Calculated properties

Calculations on potassium niobium oxide in P4mm with DD-RSH-CAM yield a calculated largest gap near E_F of 3.851 eV and a calculated occupied-unoccupied gap of 3.851 eV.
With HSE06 hybrid DFT, we obtain for BeAg2SnSe4 in I-42m a calculated largest gap near E_F of 0.813 eV and a calculated occupied-unoccupied gap of 0.813 eV.
Calculations on rhenium replacing silicon (4-fold site) in BaSi4O9 in P-6c2 (1 in 8) with DFT (PBEsol) (remark: doubtful) yield a calculated largest gap near E_F of 2.492 eV.
Calculations on phosphorus replacing silicon in MgNa4Si2Se6 in C2 (1 in 4) with HSE06 hybrid DFT yield a calculated largest gap near E_F of 1.986 eV and a calculated occupied-unoccupied gap of 0.000 eV. In the lab, undoped MgNa4Si2Se6 (monoclinic, C2) shows a band gap of 2.85 eV.
With r²SCAN+rVV10, we obtain for yttrium replacing barium (10-fold site) in tribarium silicate in I4/mcm (1 in 12) a calculated largest gap near E_F of 4.050 eV and a calculated occupied-unoccupied gap of 0.000 eV.
With DFT (PBEsol), we obtain for bismuth replacing tin in a sheet of Sn2GeS2Se4 (16.7% Bi) a calculated largest gap near E_F of 0.597 eV.
Calculations on phosphorus replacing antimony (site 3 of 4) in GaIn5Sb6 in Pmm2 (1 in 12) with HSE06 hybrid DFT yield a calculated largest gap near E_F of 0.335 eV and a calculated occupied-unoccupied gap of 0.335 eV.
Calculations on Bi2Ba5O2 in C2/m with r2SCAN meta-GGA yield a calculated largest gap near E_F of 1.239 eV and a calculated occupied-unoccupied gap of 1.239 eV.
Calculations on beryllium replacing magnesium in chalcopyrite magnesium silicon diphosphide (1 in 10) with HSE06 hybrid DFT yield a calculated largest gap near E_F of 2.048 eV and a calculated occupied-unoccupied gap of 2.048 eV. In the lab, undoped MgSiP2 (chalcopyrite, I-42d) shows a band gap of 2.03 eV (298 K, pseudodirect, E perpendicular to c, photoconductivity).
With HSE06+D3(BJ), we obtain for a neutral selenium-on-sulfur antisite defect in In3Se2S in C2/m (36-atom cell) a calculated largest gap near E_F of 1.792 eV and a calculated occupied-unoccupied gap of 1.792 eV.
With HSE06 hybrid DFT, we obtain for silicon replacing arsenic in Ga5InP4As2 in C222 (1 in 4) a calculated largest gap near E_F of 1.539 eV and a calculated occupied-unoccupied gap of 0.000 eV.
With PBE0, we obtain for sodium replacing tin in Sn6SiO8 in I-4m2 (1 in 12) (remark: doubtful) a calculated largest gap near E_F of 1.799 eV, a total magnetic moment per cell of 0.000 Bohr magnetons and a maximum local spin moment of 0.000 Bohr magnetons.
Calculations on Al16P10SiAs5 in P1 (middle pair) with vdW-DF2 yield a calculated largest gap near E_F of 1.595 eV and a calculated occupied-unoccupied gap of 0.000 eV.
Calculations on rhodium replacing silver in 3R-silver indium oxide (1 in 7) with N12-SX yield a calculated largest gap near E_F of 0.844 eV, a calculated occupied-unoccupied gap of 0.844 eV, a total magnetic moment per cell of 2.002 Bohr magnetons and a maximum local spin moment of 1.743 Bohr magnetons. When undoped AgInO2 (3-layer polytype, R-3m) is measured, the band gap is 2.1 eV (powder, diffuse reflectance).
With HSE06 hybrid DFT, we obtain for arsenic replacing selenium in Al4CdP4Se in R3m (1 in 4) (remark: doubtful: the cells may be in different spin or electronic states, so their differences needn't come from the stated change) a calculated largest gap near E_F of 1.161 eV, a total magnetic moment per cell of 1 Bohr magnetons and a maximum local spin moment of 0.311 Bohr magnetons.
Calculations on iron replacing palladium (site 2 of 3) in vysotskite (palladium(II) sulfide) (1 in 16) with HSE06 hybrid DFT yield a calculated largest gap near E_F of 0.666 eV, a calculated occupied-unoccupied gap of 0.666 eV and a maximum local spin moment of 2.106 Bohr magnetons. Experimentally, undoped PdS (P42/m) has a band gap of 1.6 eV.